{"compound": "ZnMgCaN2", "space_group": "P2/c", "method": "MACE-MPA-0 (machine-learned potential)", "modulus of rigidity (Hill average) [GPa]": 69.47, "modulus of elasticity (Hill average) [GPa]": 172.5, "ν (Hill average)": 0.241, "polycrystalline P-wave velocity [km s⁻¹]": 7.091, "polycrystalline transverse sound velocity [km s⁻¹]": 4.140, "θ_D from the mean sound velocity [K]": 582.5}
{"compound": "GeSi5", "space_group": "P3m1", "method": "r2SCAN", "modulus of rigidity (Hill average) [GPa]": 67.54, "modulus of elasticity (Hill average) [GPa]": 163.4, "second-order elastic constant C11 [GPa]": 192.2, "second-order elastic constant C12 [GPa]": 49.86, "second-order elastic constant C13 [GPa]": 39.79}
{"compound": "pyrite-type ZnSe2", "space_group": "Pa-3", "method": "PBE+D3(BJ)", "modulus of rigidity (Hill average) [GPa]": 31.56, "modulus of elasticity (Hill average) [GPa]": 81.90, "second-order elastic constant C11 [GPa]": 97.44, "second-order elastic constant C12 [GPa]": 52.51, "second-order elastic constant C44 [GPa]": 39.62}
{"compound": "LaRhSn3", "space_group": "I4mm", "method": "PET-OMat-S (machine-learned potential)", "modulus of rigidity (Hill average) [GPa]": 21.01, "modulus of elasticity (Hill average) [GPa]": 57.59, "second-order elastic constant C11 [GPa]": 110.6, "second-order elastic constant C12 [GPa]": 55.52, "second-order elastic constant C13 [GPa]": 54.64, "second-order elastic constant C33 [GPa]": 116.1}
{"compound": "cubic perovskite SnCaO3", "space_group": "Pm-3m", "expt.": "SnCaO3 (Pnma): shear modulus 89.3 GPa (powder, ultrasonic interferometry)", "method": "PBE", "modulus of rigidity (Hill average) [GPa]": 82.86, "modulus of elasticity (Hill average) [GPa]": 209.5, "second-order elastic constant C11 [GPa]": 291.3, "second-order elastic constant C12 [GPa]": 76.38, "second-order elastic constant C44 [GPa]": 69.58}
{"compound": "SnMgCSe", "space_group": "R3m", "method": "MACE-MPA-0 (machine-learned potential)", "modulus of rigidity (Hill average) [GPa]": 16.67, "modulus of elasticity (Hill average) [GPa]": 45.32, "second-order elastic constant C11 [GPa]": 92.19, "second-order elastic constant C12 [GPa]": 33.34, "second-order elastic constant C13 [GPa]": 25.30, "second-order elastic constant C33 [GPa]": 136.5}
{"compound": "GaSc3N4", "space_group": "Cmmm", "method": "MACE-MPA-0+D3(BJ) (machine-learned potential)", "modulus of rigidity (Hill average) [GPa]": 137.2, "modulus of elasticity (Hill average) [GPa]": 340.5, "ν (Hill average)": 0.241, "polycrystalline P-wave velocity [km s⁻¹]": 8.949, "polycrystalline transverse sound velocity [km s⁻¹]": 5.227, "θ_D from the mean sound velocity [K]": 781.4}
{"compound": "Zn4CdMg3O8", "space_group": "Pm", "method": "MACE-MPA-0+D3(BJ) (machine-learned potential)", "modulus of rigidity (Hill average) [GPa]": 36.20, "modulus of elasticity (Hill average) [GPa]": 99.00, "ν (Hill average)": 0.367, "polycrystalline P-wave velocity [km s⁻¹]": 6.016, "polycrystalline transverse sound velocity [km s⁻¹]": 2.755, "θ_D from the mean sound velocity [K]": 398.2}
{"compound": "NbAlBa2O6", "space_group": "P4/mmm", "system": "with the lattice vectors of Ba2FeNbO6", "method": "PBEsol", "modulus of rigidity (Hill average) [GPa]": 99.31, "modulus of elasticity (Hill average) [GPa]": 242.6, "second-order elastic constant C11 [GPa]": 309.7, "second-order elastic constant C12 [GPa]": 100.0, "second-order elastic constant C13 [GPa]": 91.99}
{"compound": "Ge7C5", "space_group": "R3", "method": "GFN1-xTB (tight binding)", "modulus of rigidity (Hill average) [GPa]": 73.20, "modulus of elasticity (Hill average) [GPa]": 182.9, "second-order elastic constant C11 [GPa]": 233.0, "second-order elastic constant C12 [GPa]": 72.95, "second-order elastic constant C13 [GPa]": 48.47, "second-order elastic constant C33 [GPa]": 288.9}
{"compound": "InN", "space_group": "F-43m", "method": "PBE", "modulus of rigidity (Hill average) [GPa]": 50.87, "modulus of elasticity (Hill average) [GPa]": 133.9, "second-order elastic constant C11 [GPa]": 158.7, "second-order elastic constant C12 [GPa]": 102.3, "second-order elastic constant C44 [GPa]": 75.54}
{"compound": "Co3PdFe3", "space_group": "R3", "method": "PET-OMat-S (machine-learned potential)", "modulus of rigidity (Hill average) [GPa]": 45.58, "modulus of elasticity (Hill average) [GPa]": 124.6, "second-order elastic constant C11 [GPa]": 248.4, "second-order elastic constant C12 [GPa]": 118.7, "second-order elastic constant C13 [GPa]": 103.0, "second-order elastic constant C33 [GPa]": 260.2}
{"compound": "Al4NP3", "space_group": "R3m", "system": "with the lattice vectors of Ga4NP3", "method": "GFN1-xTB (tight binding)", "modulus of rigidity (Hill average) [GPa]": 32.19, "modulus of elasticity (Hill average) [GPa]": 81.59, "second-order elastic constant C11 [GPa]": 105.2, "second-order elastic constant C12 [GPa]": 42.50, "second-order elastic constant C13 [GPa]": 27.66, "second-order elastic constant C33 [GPa]": 120.0}
{"compound": "Al4GaInSb6", "space_group": "P3m1", "method": "PET-OMat-S (machine-learned potential)", "modulus of rigidity (Hill average) [GPa]": 25.46, "modulus of elasticity (Hill average) [GPa]": 64.26, "second-order elastic constant C11 [GPa]": 82.70, "second-order elastic constant C12 [GPa]": 28.30, "second-order elastic constant C13 [GPa]": 22.87, "second-order elastic constant C33 [GPa]": 91.52}
{"compound": "CdLaLiP2", "space_group": "Pmmm", "method": "PBEsol", "modulus of rigidity (Hill average) [GPa]": 39.30, "modulus of elasticity (Hill average) [GPa]": 99.41, "ν (Hill average)": 0.265, "polycrystalline P-wave velocity [km s⁻¹]": 4.704, "polycrystalline transverse sound velocity [km s⁻¹]": 2.661, "θ_D from the mean sound velocity [K]": 329.3}
{"compound": "tetragonal WO3", "space_group": "P4/nmm", "method": "PBE", "modulus of rigidity (Hill average) [GPa]": 86.74, "modulus of elasticity (Hill average) [GPa]": 215.8, "energy difference ΔE with respect to the P4/ncc phase [meV/atom]": 0.180, "ν (Hill average)": 0.244, "polycrystalline P-wave velocity [km s⁻¹]": 6.174}
{"compound": "BeO", "space_group": "F-43m", "expt.": "BeO (P63mc): shear modulus 168 GPa (isotropic average of measured elastic constants), Young's modulus 345 GPa, Poisson's ratio 0.201 (isotropic average of measured elastic constants)", "method": "PET-OMAD-S (machine-learned potential)", "modulus of rigidity (Hill average) [GPa]": 142.2, "modulus of elasticity (Hill average) [GPa]": 347.9, "second-order elastic constant C11 [GPa]": 329.1, "second-order elastic constant C12 [GPa]": 149.5, "second-order elastic constant C44 [GPa]": 193.6, "ν (Hill average)": 0.223}
{"compound": "Ge2BiSbTe5", "space_group": "P1", "system": "P1 order with 56% unlike pairs", "method": "MACE-MPA-0 (machine-learned potential)", "modulus of rigidity (Hill average) [GPa]": 12.28, "modulus of elasticity (Hill average) [GPa]": 30.60, "maximum phonon frequency at Γ (simulation cell) [cm-1]": 163.7, "ΔE vs. Cm order [meV/atom]": -0.449}
{"compound": "IrNiSi4", "space_group": "P4/mmm", "method": "PET-OMat-S (machine-learned potential)", "modulus of rigidity (Hill average) [GPa]": 41.32, "modulus of elasticity (Hill average) [GPa]": 114.2, "second-order elastic constant C11 [GPa]": 226.3, "second-order elastic constant C12 [GPa]": 103.2, "second-order elastic constant C13 [GPa]": 144.6, "second-order elastic constant C33 [GPa]": 214.5}
{"compound": "Ag2LiNaSe2", "space_group": "P4mm", "method": "PBEsol", "modulus of rigidity (Hill average) [GPa]": 14.50, "modulus of elasticity (Hill average) [GPa]": 39.14, "second-order elastic constant C11 [GPa]": 78.34, "second-order elastic constant C12 [GPa]": 20.72, "second-order elastic constant C13 [GPa]": 32.33, "second-order elastic constant C33 [GPa]": 62.15}
{"compound": "ZrSi5N8", "space_group": "I-4", "method": "PET-OMat-S (machine-learned potential)", "remark": "doubtful: the cell is unstable against strain in DFT", "modulus of rigidity (Hill average) [GPa]": 77.20, "modulus of elasticity (Hill average) [GPa]": 207.2, "second-order elastic constant C11 [GPa]": 277.5, "second-order elastic constant C12 [GPa]": 232.8, "second-order elastic constant C13 [GPa]": 171.5, "second-order elastic constant C33 [GPa]": 271.3}
{"compound": "B2 RhSc", "method": "PBEsol", "modulus of rigidity (Hill average) [GPa]": 57.15, "modulus of elasticity (Hill average) [GPa]": 152.6, "second-order elastic constant C11 [GPa]": 223.7, "second-order elastic constant C12 [GPa]": 119.0, "second-order elastic constant C44 [GPa]": 60.61, "ν (Hill average)": 0.335}
{"compound": "GaIn2P3", "space_group": "C2221", "method": "MACE-MPA-0 (machine-learned potential)", "modulus of rigidity (Hill average) [GPa]": 33.02, "modulus of elasticity (Hill average) [GPa]": 85.94}
{"compound": "wurtzite CdS", "expt.": "shear modulus 15 GPa (hexagonal, polycrystal, 293 K), Young's modulus 42 GPa (hexagonal, polycrystal, 293 K), C11 86.5 GPa (greenockite, single crystal, 298 K), C12 58.1 GPa (hexagonal, single crystal), C13 51 GPa, C33 93.8 GPa", "method": "MACE-MPA-0 (machine-learned potential)", "modulus of rigidity (Hill average) [GPa]": 14.73, "modulus of elasticity (Hill average) [GPa]": 40.32, "second-order elastic constant C11 [GPa]": 70.66, "second-order elastic constant C12 [GPa]": 44.94, "second-order elastic constant C13 [GPa]": 35.31, "second-order elastic constant C33 [GPa]": 87.71}